| Formula | Symmetry | Theory | Theoretical band gap [eV] | measured |
|---|---|---|---|---|
| CsCuZrS3 | Cmcm | DFT-HSE06 | 1.56 | band gap 1.42 eV (diffuse reflectance) |
| Ag2ZnSnS4 | I-42m | DD-r2SCANH with spin-orbit coupling | 1.54 | - |